Computed values

HSE06@PBE run on WSeTe in P6₃mc, two-dimensional structure, thickness 1 layer (remark: doubtful) finished: electron affinity = 3.52 eV
PBE run on ordered Sc₀.₅Al₀.₅N(100) slab in C2/m, t_film = 13.1 Å finished: electron affinity = 2.97 eV
LDA run on Sn3STe2 in P-3m1, (10-10) surface, 7.5 Å film finished: electron affinity = 4.71 eV
SCAN run on NbNO(100) slab in I4₁md, t_film = 3.9 Å finished: electron affinity = 4.89 eV
PBEsol run on Cd2AsCl in P3m1, (11-20) surface, 8.9 Å film finished: electron affinity = 4.49 eV
PBE0@PBE run on AlSe in C2/m, two-dimensional structure, 4-layer slab finished: electron affinity = 2.96 eV
PBEsol run on Al₂O₃(11-20) slab in R3m, t_film = 7.5 Å finished: electron affinity = 3.51 eV; vs measured: Al2O3 (phase not stated): electron affinity = 1.35 eV
r²SCAN run on Si₃N₄, (0001)-oriented film, around 7 angstroms thick, outermost nitrogen swapped out for antimony finished: electron affinity = 3.66 eV
HSEsol run on rock-salt NaI(110) slab, t_film = 11.3 Å finished: electron affinity = 2.14 eV; vs measured: NaI (Fm-3m): electron affinity = 1.5 eV
PBEsol run on pyrite-type OsS2 in Pa-3, (001) surface, 8.4 Å film finished: electron affinity = 4.38 eV
PBE run on akimotoite (MgSiO₃), (11-20)-oriented surface, t_film = 7.2 Å finished: electron affinity = 3.28 eV
optB88-vdW run on zinc-blende SiGe in F-43m, (110) surface, 9.8 Å film, hydrogen-capped finished: electron affinity = 3.42 eV
r²SCAN run on Nb₂O₅, neutral missing O atom (V_O) (site 4 of 5) in a sheet, 28-atom supercell (remark: doubtful) finished: electron affinity = 5.07 eV
PBE+D4 run on HInO₂(100) slab in Pmn2₁, t_film = 6.7 Å finished: electron affinity = 5.09 eV
revPBE run on CaCN₂(11-20) slab in R-3m, t_film = 7.4 Å finished: electron affinity = 1.41 eV
SCAN run on ordered Cd₀.₅Zn₀.₅ClBr in Cm, two-dimensional structure, thickness 1 layer finished: electron affinity = 3.41 eV
LDA run on ScInSe₃ in P3m1, two-dimensional structure, thickness 1 layer (remark: doubtful) finished: electron affinity = 4.10 eV
PBEsol run on KMo₃Te₃(0001) slab in P6₃/m, t_film = 9.1 Å finished: electron affinity = 4.16 eV
PBE+D3 run on ε-InSe in P-6m2, sheet, 2 layers finished: electron affinity = 4.64 eV; vs measured: InSe (layered, R3m): electron affinity = 4.45 eV (few layers)
r²SCAN+rVV10 run on SnHfO₃ in R-3, two-dimensional structure, thickness 1 layer finished: electron affinity = 1.91 eV
optB86b-vdW run on 3R-MoS2 in R3m, sheet, 2 layers (remark: doubtful) finished: electron affinity = 4.39 eV; vs measured: MoS2 (P63/mmc): electron affinity = 4 eV
HSE06@PBE run on NaSnP(11-20) slab in P6₃mc, t_film = 5.8 Å finished: electron affinity = 3.11 eV
PBEsol run on rutile-type ZrO2 in P42/mnm, (001) surface, 8.1 Å film finished: electron affinity = 2.17 eV; vs measured: ZrO2 (phase not stated): electron affinity = 2.5 eV
LDA run on CuGaS₂(11-20) slab in P3m1, t_film = 3.7 Å finished: electron affinity = 3.81 eV